Calculated properties

With PET-OMat-S (machine-learned potential), we obtain for tetragonal Pd2InSn (P4/mmm) (remark: without LO-TO splitting) a top zone-centre optical mode of 147 cm⁻¹. Calculations on rhombohedral ordered Ge0.75Si0.25 (R3m) (-2.25% biaxial strain in the (0001) plane) with PBEsol (remark: without LO-TO splitting) yield a top zone-centre optical mode of 411 cm⁻¹. With PBE, we obtain for trigonal HfSiC2 (P3m1) (+2.25% shear strain between [1-100] and [0001]) (remark: without LO-TO splitting) a top zone-centre optical mode of 804 cm⁻¹. Calculations on monoclinic CaCdBr4 (C2/m) with PBE+D3(BJ) (remark: without LO-TO splitting) yield a top zone-centre optical mode of 220 cm⁻¹. Calculations on trigonal CuCdScO3 (P3m1) with MACE-MPA-0 (machine-learned potential) (remark: without LO-TO splitting) yield a top zone-centre optical mode of 455 cm⁻¹. With PBE+D3, we obtain for InSe (R3m) (+1.5% biaxial strain in the (0001) plane) (remark: without LO-TO splitting) a top zone-centre optical mode of 214 cm⁻¹. In experiments on unstrained InSe (γ (3R), R3m), the highest zone-centre phonon is 225 cm⁻¹ (single crystal, A1 nonpolar mode, Raman scattering). With rigid-ion Morse (force field), we obtain for tetragonal Ba2ZrSnO6 (P4/mmm) (remark: without LO-TO splitting) a top zone-centre optical mode of 847 cm⁻¹. With PBEsol, we obtain for rhombohedral ordered Ga0.5Al0.5Sb (R3m) (+2.25% shear strain between [1-100] and [11-20]) (remark: without LO-TO splitting) a top zone-centre optical mode of 317 cm⁻¹. With PBE, we obtain for rhombohedral Li2ZrTeO6 (R3) (+1.6% biaxial strain in the (0001) plane) (remark: without LO-TO splitting) a top zone-centre optical mode of 759 cm⁻¹. With LDA, we obtain for AlBNAs (P-6m2) (remark: without LO-TO splitting) a top zone-centre optical mode of 970 cm⁻¹. With LDA, we obtain for orthorhombic AgMgHBr2 (Pmmm) (remark: without LO-TO splitting) a top zone-centre optical mode of 1724 cm⁻¹. Calculations on zinc-blende AlAs with PBE+D3(BJ) (remark: without LO-TO splitting) yield a top zone-centre optical mode of 360 cm⁻¹. As measured, AlAs (F-43m) has a highest zone-centre phonon of 363 cm⁻¹ (zinc blende, Raman). With PET-MAD-S 1.6 (machine-learned potential), we obtain for B1 PbSe (remark: without LO-TO splitting) a top zone-centre optical mode of 45 cm⁻¹. When it is measured, the zone-centre TO phonon is 5.5 meV (rock-salt). With MACE-MPA-0 (machine-learned potential), we obtain for orthorhombic ordered Sn0.5Si0.5O2 (Cmmm) (-3% biaxial strain in the (100) plane) (remark: without LO-TO splitting) a top zone-centre optical mode of 898 cm⁻¹. With EAM (force field), we obtain for cubic Au2AgCu (Fm-3m) (remark: without LO-TO splitting) a top zone-centre optical mode of 153 cm⁻¹. With LDA, we obtain for rhombohedral ordered Mg0.5Zn0.5Se (R3m) (remark: without LO-TO splitting) a top zone-centre optical mode of 310 cm⁻¹. Calculations on a two-dimensional (2D) nanosheet of Sn2GeSe6 (+3% biaxial strain in its plane) with PBEsol (remark: without LO-TO splitting) yield a top zone-centre optical mode of 261 cm⁻¹. Calculations on tetragonal ordered Si0.5Ge0.5 (I-4m2) (+2% uniaxial strain along [110]) with MACE-MPA-0 (machine-learned potential) (remark: without LO-TO splitting) yield a top zone-centre optical mode of 411 cm⁻¹. Measurements on Si0.5Ge0.5 (diamond-type random alloy, Fd-3m) find a highest zone-centre phonon of 490 cm⁻¹ (film, 300 K, Raman scattering). With r²SCAN, we obtain for tetragonal GaAl2PAs2 (I-4m2) (+2% biaxial strain in the (001) plane) (remark: without LO-TO splitting) a top zone-centre optical mode of 408 cm⁻¹. With LDA, we obtain for tetragonal Li2Au (I4/mcm) (remark: without LO-TO splitting) a top zone-centre optical mode of 379 cm⁻¹. With PET-MAD-S 1.6 (machine-learned potential), we obtain for ZnSiN2 (R3m) (on the lattice of ZnGeN2) (remark: without LO-TO splitting) a top zone-centre optical mode of 954 cm⁻¹. With PBE, we obtain for tetragonal Ba2SnTiO6 (P4/mmm) (+3% biaxial strain in the (001) plane) (remark: without LO-TO splitting) a top zone-centre optical mode of 692 cm⁻¹. With PET-OMat-S (machine-learned potential), we obtain for MnGeO3 (R3c) (remark: not the ground state; without LO-TO splitting) a top zone-centre optical mode of 682 cm⁻¹. Calculations on rhombohedral PbLaTi2O6 (R32) with PET-OMat-S (machine-learned potential) (remark: without LO-TO splitting) yield a top zone-centre optical mode of 658 cm⁻¹.